{"compound": "Sn₂SSe", "space_group": "R3̄m", "method": "GGA-PBE", "crystal density [g cm⁻³]": 5.483, "mean NN distance [Å]": 2.957, "lattice parameter along the a axis [Å]": 4.211, "cell parameter along the c axis [Å]": 20.61, "average distance from the Sn site to its 6 nearest neighbors [Å]": 2.977}
{"compound": "Ta2SSe3", "space_group": "P3m1", "method": "PBE+D3(BJ)", "crystal density [g cm⁻³]": 8.578, "mean NN distance [Å]": 2.552, "lattice parameter along the a axis [Å]": 3.394, "cell parameter along the c axis [Å]": 12.24, "average distance from the Ta site to its 6 nearest neighbors [Å]": 2.564}
{"compound": "BST50", "space_group": "P4/mmm", "method": "GGA-PBEsol", "crystal density [g cm⁻³]": 5.654, "mean NN distance [Å]": 2.121, "lattice parameter along the a axis [Å]": 3.941, "cell parameter along the c axis [Å]": 7.877, "average distance from the Ti site to its 6 nearest neighbors [Å]": 1.970}
{"compound": "lead titanium oxide", "space_group": "Amm2", "method": "GGA-PBE", "remark": "doubtful", "crystal density [g cm⁻³]": 7.719, "experiment": "PbTiO3 (P4mm): density = 7.9 g/cm³ (single crystal)"}
{"compound": "Fe3SnC", "space_group": "Pm-3m", "method": "GGA-PBEsol", "crystal density [g cm⁻³]": 9.040, "mean NN distance [Å]": 2.056, "lattice parameter along the a axis [Å]": 3.798, "average distance from the Fe site to its 2 nearest neighbors [Å]": 1.899, "experiment": "a = 3.867 Å (cubic antiperovskite)"}
{"compound": "Ti2NO", "space_group": "R-3m", "method": "GGA-PBEsol", "crystal density [g cm⁻³]": 5.492, "mean NN distance [Å]": 2.083, "lattice parameter along the a axis [Å]": 2.987, "cell parameter along the c axis [Å]": 14.76, "average distance from the Ti site to its 6 nearest neighbors [Å]": 2.121}
{"compound": "Tl₂Na₃Ag₃Se₄", "space_group": "Cm", "method": "GGA-PBE", "crystal density [g cm⁻³]": 5.523, "mean NN distance [Å]": 2.761, "lattice parameter along the a axis [Å]": 17.00, "unit cell dimension b [Å]": 4.676, "cell parameter along the c axis [Å]": 9.443, "interaxial angle β in the conventional cell [°]": 116.5}
{"compound": "2H-elemental silver", "system": "initially HCP", "method": "GGA-PBEsol", "crystal density [g cm⁻³]": 10.73, "mean NN distance [Å]": 2.868, "lattice parameter along the a axis [Å]": 2.870, "cell parameter along the c axis [Å]": 4.681, "shortest interatomic distance involving Ag [Å]": 2.868, "experiment": "a = 2.93, c = 4.79 Å (diffraction); Ag (Fm-3m): density = 10.49 g/cm³ (at STP)"}